{"formula": "hexagonal Al6RhZn2(10-10) surface", "sg": "P-62m", "case": "6.1 Å slab", "xc": "HSE03", "calculated band gap [eV]": 0.00}
{"formula": "monoclinic CCoLa(010) surface", "sg": "P2_1/c", "case": "9.3 Å slab", "xc": "HSE06", "calculated band gap [eV]": 0.00}
{"formula": "trigonal Ag8Cu(0001) surface", "sg": "P-31m", "case": "20.8 Å slab", "xc": "HSE06", "calculated band gap [eV]": 0.00}
{"formula": "orthorhombic Ni2Sc2Zn", "sg": "Immm", "xc": "r2SCAN", "calculated band gap [eV]": 0.00}
{"formula": "tetragonal Ag8Sc(110) surface", "sg": "I4/mmm", "case": "12.2 Å slab", "xc": "r²SCAN+SOC", "calculated band gap [eV]": 0.00}
{"formula": "cubic CuNb12Pb3", "sg": "Fm-3", "xc": "HSEsol", "calculated band gap [eV]": 0.00}
{"formula": "Cu3NiPt2", "case": "(001) thin film, ~11 Å thick, indexed on the ordered crystal's axes, outermost Cu replaced by Fe", "xc": "HSE06", "calculated band gap [eV]": 0.00}
{"formula": "rhombohedral AlAs4BGa2(11-20) surface", "sg": "R3m", "case": "5.8 Å slab", "xc": "sX-LDA", "calculated band gap [eV]": 0.50}
{"formula": "trigonal Co2GaGe2(0001) surface", "sg": "P-3m1", "case": "9.4 Å slab", "xc": "HSE06", "calculated band gap [eV]": 0.00}
{"formula": "rhombohedral CCrNZr", "sg": "R3m", "xc": "HSE06", "remark": "not the ground state", "calculated band gap [eV]": 0.00}
{"formula": "tetragonal CaLa2Pd2(100) surface", "sg": "P4/mbm", "case": "11.9 Å slab", "xc": "HISS", "calculated band gap [eV]": 0.00}
{"formula": "BaInRh2", "case": "(10-10) thin film, ~12 Å thick, indexed on the ordered crystal's axes, outermost Rh replaced by Co", "xc": "HSE12", "calculated band gap [eV]": 0.00}
{"formula": "tetragonal BInN2(110) surface", "sg": "I-42d", "case": "9.5 Å slab", "xc": "HSE06", "calculated band gap [eV]": 1.95}
{"formula": "monoclinic Be2HgSe4Zn(010) surface", "sg": "Cm", "case": "5.8 Å slab", "xc": "HSE06", "calculated band gap [eV]": 2.70}
{"formula": "monoclinic Hf3S2Se6Ta", "sg": "P2/m", "xc": "HISS+SOC", "calculated band gap [eV]": 0.00}
{"formula": "monoclinic AgBO2 (silver metaborate)", "sg": "C2/c", "xc": "GW (G₀W₀@r²SCAN)", "calculated band gap [eV]": 3.58}
{"formula": "tetragonal InRuScZr(110) surface", "sg": "P4mm", "case": "9.1 Å slab", "xc": "LDA", "calculated band gap [eV]": 0.00}
{"formula": "LaInO", "sg": "P4/nmm", "case": "(100) surface, 10.1 Å film", "xc": "HSE06", "calculated band gap [eV]": 0.00}
{"formula": "Ta7Nb", "sg": "I4/mmm", "case": "(100) surface, 9.3 Å film", "xc": "vdW-DF2", "calculated band gap [eV]": 0.00}
{"formula": "14H polytype of lead diiodide", "case": "two-dimensional (2D) nanosheet, 1 ML", "xc": "HISS", "calculated band gap [eV]": 3.52, "lab value": "PbI2 (R-3m): band gap = 2.8 eV (film, 2 layers, scanning tunnelling spectroscopy)"}
{"formula": "orthorhombic Ga2InSb3", "sg": "Cmc2_1", "xc": "HISS", "calculated band gap [eV]": 0.75}
{"formula": "Tl2Cu2GeTe4", "sg": "Fmm2", "case": "(110) surface, 8.3 Å film", "xc": "r2SCAN", "calculated band gap [eV]": 0.97}
{"formula": "cubic Ra2Sn(110) surface", "sg": "Fm-3m", "case": "9.0 Å slab", "xc": "HSE06", "calculated band gap [eV]": 0.00}
{"formula": "tetragonal Au2RhSc", "sg": "I4/mmm", "xc": "HSE06", "calculated band gap [eV]": 0.00}
{"formula": "tetragonal BaSrTe2", "sg": "P4/mmm", "xc": "HSE06", "calculated band gap [eV]": 2.38}
{"formula": "AuCuSn2", "sg": "R-3", "case": "(11-20) surface, 3.7 Å film", "xc": "HSE06", "calculated band gap [eV]": 0.00}
{"formula": "CaI2", "sg": "R-3m", "xc": "PBEsol", "calculated band gap [eV]": 3.50, "lab value": "CaI2 (P-3m1): band gap = 6.0 eV"}
{"formula": "Al2O3", "sg": "Cmc21", "xc": "PBEsol", "calculated band gap [eV]": 4.16, "lab value": "Al2O3 (hR10, R-3c): band gap = 8.7 eV (ceramic, >99% purity)"}
{"formula": "trigonal AlInPt4Y2(10-10) surface", "sg": "P-3m1", "case": "7.7 Å slab", "xc": "HSE06", "calculated band gap [eV]": 0.00}
{"formula": "monoclinic PtTe5(100) surface", "sg": "P2/m", "case": "10.2 Å slab", "xc": "r²SCAN+SOC", "calculated band gap [eV]": 0.00}
{"formula": "orthorhombic B2Ni5Zr(100) surface", "sg": "Immm", "case": "5.1 Å slab", "xc": "HSE03", "calculated band gap [eV]": 0.00}
{"formula": "monoclinic AgBr2I", "sg": "C2/m", "xc": "HSE06", "calculated band gap [eV]": 1.39}